Calculated properties

formula  symmetry  case  theory  remark  result  lab value
AlGaSb2  P3m1  -1.5% biaxial strain in the (10-10) plane  LDA  -  theoretical minimum direct band gap 0.336 eV  -
VTi7  P-6m2  -  PBE  -  density of electronic states g(E) within roughly 0.2 eV on either side of the Fermi level 1.331 states/eV per atom  -
VMoW2S8  Pmm2  +0.75% biaxial strain in the (010) plane  PBE+D3(BJ)  -  maximum distance from W to its first-shell neighbors 2.407 Å; ε_zz (z normal to the (010) plane) -0.231 %  -
TaHf5C4  P3m1  -  PBE  -  mean atomic volume 15.0 Å³/atom  -
Nb2TiHfSi4  Pm  -  r²SCAN  -  cell parameter a 5.077 Å; b lattice parameter 3.717 Å; length of lattice vector c 6.590 Å; volumetric mass density 7.003 g/cm^3; mean NN distance 2.508 Å; β (conventional cell) 90.48 °  -
WHfC2  R-3m  +1% uniaxial strain along [1-100]  PBE  -  mean lateral strain ε_lat -0.232 %  -
brizziite (sodium antimonate)  -  +1% biaxial strain in the (0001) plane, other dimensions held  HSE06  -  theoretical VBM–CBM gap 4.29 eV  unstrained NaSbO3 (ilmenite, R-3): band gap 3.6 eV
AlAg2BC2  P-6m2  on the lattice of Na2AlBC2  PBEsol  -  mean NN distance 2.137 Å; average nearest-neighbor distance at the 18-coordinate Ag site 2.941 Å  -
tetragonal Ruddlesden-Popper Hf2Sr3O7  I4/mmm  -1.2% uniaxial strain along [110]  PBE  -  m_e* 0.51 m₀  -
CuCd4As3  P-6m2  -  AM05  -  density of electronic states g(E) within roughly 0.2 eV on either side of the Fermi level 0.294 states/eV per atom  -
ZnMgO2  C2/m  -  WC  -  theoretical minimum direct band gap 2.153 eV  ZnMgO2 (alloy, P63mc): band gap 4.5 eV (film)
NiCu  P-6m2  at 5 GPa  PBE  -  average Fermi velocity 3.413 10⁵ m/s  -
lead scandium tantalate  P4/mmm  at 4 GPa  r²SCAN  -  cell parameter a 4.029 Å; length of lattice vector c 8.130 Å; volumetric mass density 9.265 g/cm^3; mean NN distance 2.132 Å; shortest Pb nearest-neighbour distance 2.694 Å; maximum distance from Pb to its first-shell neighbors 3.039 Å  -
B2 PdZn  -  -  r²SCAN  -  heat of formation -0.57 eV atom⁻¹  -
Hf2PbBaO6  P4/mmm  -1.5% biaxial strain in the (001) plane  PBEsol  -  lowest zone-center optical phonon frequency (negative if imaginary) -69.48 cm⁻¹  -
CsCl-type AgLi  -  -  r²SCAN  -  density of electronic states g(E) within roughly 0.2 eV on either side of the Fermi level 0.275 states/eV per atom  -
CdFeOS  R3m  -0.5% uniaxial strain along [0001]  PBEsol  -  mean atomic volume 13.9 Å³/atom  -
InScYN3  P3m1  +1.6% biaxial strain in the (10-10) plane, other dimensions held  PBEsol  -  lowest zone-center optical phonon frequency (negative if imaginary) 90.88 cm⁻¹; relative permittivity ε_r (electronic contribution, averaged over directions) 9.522; polarization-averaged long-wavelength refractive index 3.086  -
Mg4As2O9  P-3c1  -  PBEsol  doubtful: it includes the strain energy of another functional's geometry  heat of formation -2.18 eV atom⁻¹  -
Al2GaInAs2Sb2  Pm  +1.2% biaxial strain in the (001) plane  r²SCAN  -  E(ε) − E(0) 2.844 meV per atom; half-trace of the in-plane stress tensor (compression negative) 1.388 GPa  -
CuAuCs6O2  P-6m2  -0.5% biaxial strain in the (0001) plane  PBEsol  -  theoretical minimum direct band gap 1.557 eV  -
NbBiLi2O6  R3  -  LDA  -  m_e* 0.76 m₀  -
W4SeS7  Cm  -2% biaxial strain in the (100) plane  r2SCAN+D3(BJ)  doubtful  m_e* 0.48 m₀  -
HgCs2S2  Pbam  -  LDA  doubtful  harmonic mean of the directional hole effective masses 3.457 m₀  -